Simulation summary

Q: What does PBE give for C15 ScAl2 in Fd-3m?
A: The density of states within about 0.2 eV of the Fermi level is 0.608 states/eV per atom.

Task: estimate the PBEsol result for Co2NiSn2S2 in C2/m, no. 12 (-1% uniaxial strain along [001]).
Answer: lattice constant a 9.160 Å, lattice constant b 5.340 Å, lattice constant c 5.281 Å, density 7.503 g/cm³, mean distance to the nearest neighbour 2.287 Å and shortest distance from S to its first shell of neighbours 2.140 Å

Measurements on unstrained CaBr2 (Pnnm) find a volume of 32.74 Å³/atom (diffraction).
Task: estimate the vdW-DF-cx result for CaCl2-type CaBr2 in Pnnm, no. 58 (-2.4% biaxial strain in the (100) plane).
Answer: volume 32 Å³ per atom

Task: estimate the rev-vdW-DF2 result for TiTaWN3 in Pm, no. 6.
Answer: computed band gap 0.0 eV

Task: estimate the r²SCAN result for Ir3Ge7 in Im-3m, no. 229 (-0.5% uniaxial strain along [001]).
Answer: density 10.94 g/cm³, mean distance to the nearest neighbour 2.536 Å, shortest distance from Ge to its first shell of neighbours 2.492 Å, longest distance from Ge to its first shell of neighbours 2.588 Å and mean transverse strain 0.126 %

Task: estimate the r²SCAN result for Ag3Cu3Sn2 in R-3m, no. 166 (remark: doubtful: it includes the strain energy of another functional's geometry).
Answer: formation energy 0.1 eV per atom

Task: estimate the PBEsol result for GeSi2N4 in Pm, no. 6 (-1.5% biaxial strain in the (001) plane).
Answer: lattice constant a 7.642 Å, lattice constant b 2.922 Å, lattice constant c 7.812 Å, density 4.031 g/cm³, mean distance to the nearest neighbour 1.746 Å and shortest distance from Ge to its first shell of neighbours 1.782 Å

Task: estimate the r²SCAN result for ordered Hf0.4Ti0.6N in C2/m, no. 12 (+2% biaxial strain in the (001) plane).
Answer: longest distance from N to its first shell of neighbours 2.254 Å and strain normal to the (001) plane -1.221 %

Task: estimate the r²SCAN result for WTiS3Se in P3m1, no. 156 (on the lattice of WZrS3Se).
Answer: density of states within about 0.2 eV of the Fermi level 0.325 states/eV per atom

Task: estimate the SevenNet-0 (machine-learned potential) result for MgSnO2 in R-3m.
Answer: volume 12 Å³ per atom

Q: What does r²SCAN give for MoSi2-type HfPd2 (+2.4% biaxial strain in the (001) plane) (remark: without LO-TO splitting)?
A: The highest zone-center phonon is 192 cm⁻¹.

In the lab, GeS (Pnma) shows a = 10.494, b = 3.642, c = 4.305 Å (orthorhombic layered, single crystal, 300 K, single-crystal XRD, on the paper's own axes) and a density of 4.24 g/cm³ (orthorhombic).
Task: estimate the rev-vdW-DF2 result for orthorhombic GeS.
Answer: lattice constant a 10.59 Å, lattice constant b 3.668 Å, density 4.149 g/cm³ and mean distance to the nearest neighbour 2.453 Å